Ga10CdO16 in #160 was studied in HSE06, where its Heyd–Scuseria–Ernzerhof (HSE06) bulk modulus B equals 185 GPa, its shear modulus (HSE06) equals 72 GPa and its elastic modulus E at the HSE06 level equals 192 GPa.

Within HSE06, CaV2O6 in C2/m is found to have a Heyd–Scuseria–Ernzerhof (HSE06) bulk modulus B of 41 GPa, a shear modulus (HSE06) of 27 GPa and an elastic modulus E at the HSE06 level of 66 GPa. When it is measured, the bulk modulus is 49.1 GPa (powder, high-pressure synchrotron X-ray diffraction).

Within HSE06, BiNa3O4 in #13 is found to have a Heyd–Scuseria–Ernzerhof (HSE06) bulk modulus B of 66 GPa, a shear modulus (HSE06) of 43 GPa and an elastic modulus E at the HSE06 level of 106 GPa.